Within PET-OMAD-S (machine-learned potential), Cu$_{3}$AsS$_{4}$ [Pc] is found to have a cell volume per atom of 18 Å^3/atom. Experimentally, Cu3AsS4 (Pmn21) has a volume of 18.37 Å³/atom (diffraction).
Within DFT (r2SCAN), Cu4Pd3Sn3 [P3m1] is found to have a reflectivity R(λ = 589 nm) of 73.10 %, an optical constant n at 589 nm of 1.570, a k at 589 nm of 4.092, an optical constant n at 193 nm of 0.874 and a k at 193 nm of 1.678.
InN [P6$_{3}$/mmc] was studied in MACE-MPA-0 (machine-learned potential), where its cell volume per atom equals 13 Å^3/atom. Experimentally, InN (P63mc) has a volume of 15.39 Å³/atom (diffraction).
Within rVV10, C$_{10}$H$_{24}$P$_{2}$O$_{4}$ [C2/m] (external pressure of 2 GPa) is found to have an effective mass of electrons of 2.11 mₑ.
LiLa$_{2}$AuO$_{2}$S$_{2}$ [P$\bar{4}$m2] was studied in MACE-MPA-0+D3(BJ) (machine-learned potential), where its elastic stiffness coefficient c$_{44}$ equals 31.13 GPa, its Poisson's ratio (Hill) equals 0.296, its longitudinal wave velocity of the polycrystalline aggregate equals 4.437 km/s, its polycrystalline transverse sound velocity equals 2.388 km/s and its Θ$_{D}$ (elastic) equals 306.7 K.
LiSbS$_{2}$ [Pnma] was studied in MACE-MPA-0+D3(BJ) (machine-learned potential), where its G$_{VRH}$ equals 12.94 GPa, its modulus of elasticity (Hill average) equals 34.88 GPa, its Poisson's ratio (Hill) equals 0.348, its longitudinal wave velocity of the polycrystalline aggregate equals 3.844 km/s, its polycrystalline transverse sound velocity equals 1.858 km/s and its Θ$_{D}$ (elastic) equals 224.1 K.
Within PET-MAD-S 1.6+D3(BJ) (machine-learned potential), C$_{16}$H$_{11}$ClO [P1] (under biaxial strain of -1% in the (001) plane) is found to have a cell volume per atom of 10 Å^3/atom. In experiments on unstrained C16H11ClO (P1), the volume is 10.22 Å³/atom (100 K, diffraction).
Within DFT-PBEsol, La4O3 [I4/mmm] (-1% biaxial strain in the (001) plane) is found to have a cell volume per atom of 19 Å^3/atom.
Within PET-MAD-S 1.6 (machine-learned potential), BaGeF [R$\bar{3}$m] is found to have a cell volume per atom of 24 Å^3/atom.
Within HSE12s, Mg$_{3}$Cd$_{2}$ZnTe$_{6}$ [P$\bar{4}$m2] (+1.5% [001] uniaxial strain, lateral dimensions fixed) is found to have a computed electronic band gap of 2.3 eV.
Within DFT (r2SCAN), Ba$_{2}$Pd$_{3}$O$_{5}$ [Cmmm] is found to have a cell volume per atom of 16 Å^3/atom.
Ti2AlO5 [Cmcm] was studied in DFT-PBEsol, where its electronic DOS in a window of about ±0.4 eV centered on the Fermi energy equals 0.428 states/eV per atom.
NaRuFeP2 [C2, monoclinic] was studied in v2-sregTM, where its electronic DOS in a window of about ±0.4 eV centered on the Fermi energy equals 0.520 states/eV per atom.
Within DFT-PBEsol, LiHfIrSi [F-43m] is found to have a cell volume per atom of 14 Å^3/atom.
Within SOGGA, Sr$_{2}$Pd$_{4}$As$_{3}$Pb [P$\bar{4}$m2] is found to have a cell volume per atom of 20 Å^3/atom.
Within DD-r²SCANH, Bi$_{2}$TeO$_{6}$ [Cmce] (external pressure of 9 GPa) is found to have a strong-absorption edge at α = 10 × 10⁴ cm⁻¹ of 4.695 eV, a reflectivity R(λ = 589 nm) of 14.52 %, an optical constant n at 589 nm of 2.231, a k at 589 nm of 0.000, an optical constant n at 193 nm of 2.929 and a k at 193 nm of 0.522.
Within DFT (r2SCAN), Li$_{3}$VO$_{4}$ [I4/mmm] is found to have a cell volume per atom of 8 Å^3/atom. When Li3VO4 (Pmn21) is measured, the volume is 10.65 Å³/atom (diffraction).
Within DFT (r2SCAN), Zr$_{2}$PdMn$_{3}$Al$_{2}$ [P3m1] (under biaxial strain of -0.8% in the (10$\bar{1}$0) plane) is found to have an electronic DOS in a window of about ±0.2 eV centered on the Fermi energy of 0.454 states/eV per atom, a spin polarisation in the vicinity of the Fermi level of -28.85 % and a maximum atom-resolved spin moment of 3.878 μ_B.
C$_{5}$H$_{8}$N$_{4}$O$_{4}$ [Cc] (external pressure of 2 GPa) was studied in r²SCAN+D4, where its effective mass of electrons equals 3.50 mₑ.
Cu3Mg [Pm-3m] was studied in optB86b-vdW (remark: doubtful), where its average Fermi velocity equals 10.53 10⁵ m/s.
CaTiF$_{5}$ [Immm] was studied in DFT (r2SCAN) (remark: not the ground state), where its E$_{f}$ equals -3.9 eV per atom.
Within PET-MAD-S 1.6 (machine-learned potential), AgGa$_{2}$S$_{3}$I [Cm] is found to have an E$_{f}$ of -0.7 eV per atom.
monoclinic NbTe$_{2}$ [C2/m] (under biaxial strain of +4.5% in the (010) plane) was studied in hybrid DFT (HSE06), where its computed electronic band gap equals 0.0 eV. In the lab, unstrained NbTe2 (C2/m) shows a band gap of 0 eV (a metal, no gap).
Within GFN1-xTB (tight binding), GaAl3P2As2 [Cmm2] is found to have a configurational energy (Amm2 ordering taken as zero) of -1.752 meV per atom.
Within DFT (LDA), Ar [P6$_{3}$/mmc] (external pressure of 8 GPa) is found to have a cell volume per atom of 21 Å^3/atom.
TaCo [P2$_{1}$/m] was studied in hybrid DFT (HSE06), where its cell volume per atom equals 14 Å^3/atom.
Within DFT (r2SCAN), La$_{3}$AsOS$_{2}$ [C2/m] (remark: doubtful) is found to have a directional harmonic mean hole mass ⟨1/m$_{h}$*⟩⁻¹ of 1.748 mₑ.
Within hybrid DFT (HSE06), Ba$_{2}$Cu$_{2}$Cd$_{2}$O$_{5}$ [C2/m] is found to have a ρ$_{calc}$ of 6.903 g/cm3, a mean NN distance of 2.209 Å, a lattice parameter along the a axis of 12.88 Å, a b-axis length of 3.627 Å, a unit cell dimension c of 7.883 Å and an angle between the a and c axes of the conventional cell of 112.5 °.
Within DFT-PBEsol, Pd$_{5}$TlSb [P4/mmm] is found to have an E$_{f}$ of -0.3 eV per atom.
Within PET-OMat-S (machine-learned potential), U2OsC2 [I4/mmm] (+2.4% biaxial strain in the (001) plane) is found to have a cell volume per atom of 15 Å^3/atom.
InSbSe2 [C2/m] was studied in PET-MAD-S 1.6 (machine-learned potential), where its cell volume per atom equals 30 Å^3/atom.
Mn2Co5 [R-3m] was studied in DFT-PBEsol, where its magnetic moment per atom equals 1.1 μB/atom.